Calculated properties

| Compound | Space group | System | Theory | Remark | Computed E_gap [eV] | observed |
|---|---|---|---|---|---|---|
| Mn2Rh3Bi | P-3m1 | - | vdW-DF-C09 | - | 0.00 | - |
| LaAlSe2 | Cm | at 3 GPa | AM05 | doubtful: the gap is so narrow that the bands may be crossed or inverted | 0.12 | - |
| HfMoS₂Te₂ | P6̄m2 | - | HSE06 | - | 0.00 | - |
| GaAlBSb3 | Cc | P1 order with 71% unlike pairs | evGW0@r2SCAN | - | 1.11 | - |
| CoIrGeSi3 | R3m | - | rVV10 | - | 0.00 | - |
| AgCuHf₂K₂Te₆ | Amm2 | - | GAM | - | 0.00 | - |
| C₇H₁₀N₂O₂ | P1̄ | - | DD-r2SCANH | - | 8.19 | - |
| Co₃NiPd₂Pt₂ | P4̄m2 | - | revTPSS | - | 0.00 | - |
| ordered Cd₀.₈Mg₀.₂S₀.₂Te₀.₈ | Cm | - | HSE06 | - | 1.69 | - |
| Ba₂CdO₆U | Fm3̄m | - | DSH | - | 5.03 | - |
| ordered Ga₀.₅Al₀.₃₇₅In₀.₁₂₅As₀.₇₅Sb₀.₂₅ | Cm | +2.4% axial strain along [100] at fixed cross-section | HSE06 | - | 0.90 | - |
| Au₃CuIn₂Sn₃ | P3m1 | - | HSE06 | - | 0.00 | - |
| C₃₀H₁₅IN₉ | P1 | pressurized to 4 GPa | LDA | - | 0.00 | - |
| HfGa2-type Al₂Ti | - | -0.8% (100) biaxial strain | r²SCAN | - | 0.00 | - |
| ordered Hf₀.₅Ti₀.₅MoO₅ | P1̄ | +1.6% axial strain in the [001] direction | RS-DDH | - | 4.36 | - |
| AsHgSbSi | I2₁2₁2₁ | - | WC | - | 0.00 | - |
| Be₄CdS₂Se₃ | I4̄m2 | - | HSE06 | - | 3.04 | - |
| AgCdCuSe₂SiTe₂ | C2 | - | HSE06 | - | 1.08 | - |
| Al₃In₂N₈Y₃ | P2/m | cell parameters taken from Y₃Sc₃In₂N₈ | TASK | - | 2.85 | - |
| AsBaSn | P2₁/m | - | AM05 | - | 0.00 | - |
| C₁₀H₈I₂N₂Pt | C2/c | pressurized to 1 GPa | LDA | - | 1.47 | - |
| cadmium iodide | R3̄m | - | HSE06+D3(BJ) | - | 3.20 | CdI2 (P63mc): band gap = 3.47 eV (an indirect gap, at an unstated temperature, from the absorption edge) |
| WN | P63mc | +0.8% biaxial strain in the (0001) plane | LDA | - | 0.00 | - |
| VO2 | Pbcn | - | LDA | - | 0.00 | VO2 (phase not stated): band gap = 0.6 eV (approximate value) |
| MoSe₆TiW | P3m1 | - | OFR2 | - | 0.00 | - |
| C₁₀H₁₀O₄Te₂ | P1̄ | - | HSE06+D3 | - | 3.41 | - |
| Lu₂Se₇Si₂ | C2/m | - | HSE06 | - | 1.34 | - |
| Ge₃Mo₅ | I4/mcm | -1.5% axial strain in the [001] direction | r2SCAN+SOC | - | 0.00 | unstrained Ge3Mo5 (I4/mcm): band gap = 0 eV (metallic, no gap) |
| NaCu2AsSe4 | P-42m | - | GGA-PBEsol | - | 0.00 | - |
| C₄Ga₄Si | P6₃mc | +1.5% (0001) biaxial strain | HSE06 | - | 1.68 | - |
| Ag₂GeSSe₂ | Cmc2₁ | -1.2% (001) biaxial strain | HSE06 | - | 1.12 | - |
| UPdSn | P6/mmm | - | GGA-PBEsol | - | 0.00 | UPdSn (GaGeLi type, P63mc): band gap = 0 eV (a metal, no gap) |